Computed values

formula  space group  case  theory  remark  result  lab value
ZrIn2F6  P-3m1  -3.6% biaxial (0001) strain at constant perpendicular cell length  r²SCAN+rVV10  without LO-TO splitting  top optical phonon 574 cm⁻¹  -
BaIrF6  R-3m  -  SevenNet-0 (machine-learned potential)  without LO-TO splitting  top optical phonon 571 cm⁻¹  -
Sr3Ag2Cu2P4  P-3m1  -  AM05  -  volume 21 Å³ per atom  -
ramsdellite titania  Pnma  -  PBEsol+U  -  volume 12 Å³ per atom  volume = 11.43 Å³/atom (diffraction)
tin sesquioxide  R-3  +2.4% biaxial (0001) strain at constant perpendicular cell length  HSE06  -  calculated band gap 3.2 eV  -
HfWPt4  Pmmm  -  PBEsol  -  density of states within about 0.2 eV of the Fermi level 0.508 states/eV per atom; shear modulus (Hill average) 114.3 GPa; Young's modulus (Hill average) 300.5 GPa; Poisson's ratio (Hill average) 0.315; longitudinal speed of sound in a polycrystal 4.578 km/s; transverse speed of sound in a polycrystal 2.380 km/s  -
Al3InNSb3  R3m  -  PBEsol  -  density of states within about 0.2 eV of the Fermi level 0.326 states/eV per atom  -
silicon carbide  C2/m  uniaxial strain ε = -2.4% along [100]  r2SCAN  -  energy relative to the unstrained cell 8.474 meV/atom; uniaxial stress, positive in tension -10.51 GPa  -
PdGe2  Pnnm  -  HSE06  -  volume 17 Å³ per atom  -
Ti6C  P-31m  -  PET-OMAD-S (machine-learned potential)  -  volume 15 Å³ per atom  -
cubic perovskite cesium calcium chloride  Pm-3m  -  evGW0@r²SCAN  -  calculated band gap 8.6 eV  -
SnMo2Ti  Ama2  -  PBEsol  without LO-TO splitting  top optical phonon 286 cm⁻¹  -
Lu2AsTe  R-3m  -  AM05  -  density of states within about 0.2 eV of the Fermi level 0.339 states/eV per atom; mean Fermi velocity 6.676 10⁵ m/s  -
Ga2AgAsTe2  I-4m2  -  PBEsol  -  energy of formation -0.2 eV per atom  -
wurtzite CdSe  P63mc  -1.5% uniaxial strain along [11-20]  LDA  -  energy relative to the unstrained cell 0.899 meV/atom; uniaxial stress, positive in tension -0.696 GPa  -
GaTi2Ge3  Amm2  -  PBEsol  -  energy of formation -0.5 eV per atom  -